crystal; space group; system; functional; remark; result; measured
FePtF6; R-3; -; r2SCAN+U; the magnetic order is undecided; "largest atomic magnetic moment 3.51 μB; magnetization 0.46 T; min(E_non-FM) − EFM 0.0 meV per magnetic atom"; -
Pd₆Fe₂LiGe₄; #191; -; DFT (r2SCAN); -; net magnetization 0.0 μ_B/atom; -
TbLiO₂; #166; -; hybrid DFT (HSE06); 4f levels left out; calculated minimum vertical gap between the valence and conduction bands 6.41 eV; -
ordered In₀.₅Al₀.₅P; #8; -; r2SCANh; -; calculated band gap 2.5 eV; In0.5Al0.5P (alloy, F-43m): smallest direct gap = 2.61 eV (film, 6e+17 carriers per cm³, p-type cladding layer in laser structure, photoreflectance)
CrCs₂O₃; #63; -; DFT (r2SCAN); -; ΔEf -1.9 eV atom⁻¹; -
V₂NaF₆; #31; -; DFT (r2SCAN); -; "largest atomic magnetic moment 1.90 μB; magnetization 0.51 T; abs(P(EF)) 100 %; min(E_non-FM) − EFM 4 meV per magnetic atom"; -
Cu₂K₂GeS₄; #21; -; hybrid DFT (HSE06); -; "calculated minimum vertical gap between the valence and conduction bands 2.23 eV; D_calc 3.43 g/cm3; energy relative to the most stable decomposition products 46 meV per atom"; -
KZr3I6; P-1; no spin; r2SCAN+D3; -; V/N 35 Å3/atom; -
Lu₂H₂TeSe; #156; -; r2SCAN, quasi-harmonic to first order; -; "direction-averaged linear expansion coefficient αL(300 K) computed with the r2SCAN functional 11.9 ppm/K; average linear thermal expansion coefficient from 300 to 1000 K calculated with r2SCAN 13.7 ppm/K; mode-averaged Grüneisen parameter at 300 K calculated with the r²SCAN functional 1.66; isochoric temperature derivative of pressure at 300 K from r2SCAN 2.90 MPa/K"; -
ZrVAs; I4/mmm; -; DFT (r2SCAN); -; V/N 17 Å3/atom; -
PtNi; #166; -; DFT-PBE; -; net magnetization 0.5 μ_B/atom; PtNi (disordered, Fm-3m): saturation moment per atom = 0.25 μB (disordered, vibrating sample magnetometer)
caesium tetrafluoroborate (CsBF₄); #141; -; DFT (r2SCAN); -; V/N 17 Å3/atom; CsBF4 (Pnma): volume = 18.12 Å³/atom (diffraction)
Ga₃YS₆; #146; -; DFT (r2SCAN); -; net magnetization 0.0 μ_B/atom; -
B33 PtZr; -; -; DFT-PBE; -; V/N 19 Å3/atom; PtZr (Pm-3m): volume = 18.13 Å³/atom (diffraction)
BiAsPoSe2; P21/c; -; r2SCAN+rVV10; -; ΔEf -0.2 eV atom⁻¹; -
lithium hexafluoroaurate (LiAuF₆); #148; -; hybrid DFT (HSE06); -; "calculated minimum vertical gap between the valence and conduction bands 4.31 eV; calculated E_gap with SO coupling 4.28 eV"; -